r2SCAN meta-GGA run on Zr3Hf3C2N4 (No. 6) finished: atomic volume = 12.1 Å^3/atom
DFT (PBEsol) run on PbSiS3 (No. 161) finished: atomic volume = 26.7 Å^3/atom
DFT (PBE) run on Zr4CN3 (No. 65) finished: atomic volume = 12.4 Å^3/atom
r2SCAN meta-GGA run on SiGe (Iba2) finished: atomic volume = 19.6 Å^3/atom
PET-MAD-S 1.6 (machine-learned potential) run on ferroelectric lithium tantalate finished: atomic volume = 10.5 Å^3/atom [observed: volume 10.57 Å³/atom (293 K, diffraction)]
DFT (PBE) run on NbP (niobium phosphide) (No. 109) finished: atomic volume = 16.0 Å^3/atom
DFT (PBE) run on vacancy-ordered double perovskite rubidium hexachlorotitanate finished: atomic volume = 29.7 Å^3/atom [observed: volume 27.13 Å³/atom (diffraction)]
MACE-MPA-0 (machine-learned potential) run on L21 AlFe2Cr finished: atomic volume = 11.8 Å^3/atom
DFT (PBEsol) run on α-tin finished: atomic volume = 35.0 Å^3/atom [observed: volume 34.19 Å³/atom (diffraction)]
PET-OMat-S+D3(BJ) (machine-learned potential) run on AlB2P2As (No. 44) finished: atomic volume = 14.7 Å^3/atom
PET-OMat-S (machine-learned potential) run on Co2Fe (No. 164) finished: atomic volume = 11.2 Å^3/atom
DFT (PBEsol) run on CuIr (No. 187) finished: atomic volume = 13.0 Å^3/atom
DFT (PBE) run on NbZrN2 (No. 187) finished: atomic volume = 11.4 Å^3/atom
SevenNet-0 (machine-learned potential) run on ZnMg3O4 (No. 166) finished: atomic volume = 9.8 Å^3/atom
MACE-MPA-0 (machine-learned potential) run on InNaSe2 (No. 166) finished: atomic volume = 24.7 Å^3/atom [observed: volume 23.79 Å³/atom (diffraction)]
PET-OMAD-S (machine-learned potential) run on GaIn5P3As3 (No. 8) finished: atomic volume = 25.9 Å^3/atom
DFT (PBE) run on W3HfO8 (No. 1) finished: atomic volume = 10.8 Å^3/atom
DFT (PBE) run on Hg2SSe (P63mc) finished: atomic volume = 28.9 Å^3/atom
DFT (PBE) run on CdSbS2Br (C2/m) finished: atomic volume = 25.8 Å^3/atom [observed: volume 24.56 Å³/atom (293 K, diffraction)]
MACE-MPA-0 (machine-learned potential) run on PdSe2 (Pa-3) finished: atomic volume = 20.4 Å^3/atom [observed: PdSe2 (Pbca): volume 21.20 Å³/atom (diffraction)]
PET-MAD-S 1.6 (machine-learned potential) run on Au3CuSn4 (No. 164) finished: atomic volume = 21.9 Å^3/atom
r2SCAN+rVV10 run on In (indium) (No. 194) finished: atomic volume = 25.8 Å^3/atom [observed: In (I4/mmm): volume 26.14 Å³/atom (diffraction)]
PET-OMat-S (machine-learned potential) run on RhAg (No. 123) finished: atomic volume = 15.9 Å^3/atom
AM05 run on Bi2P2Te2S (No. 10) finished: atomic volume = 26.0 Å^3/atom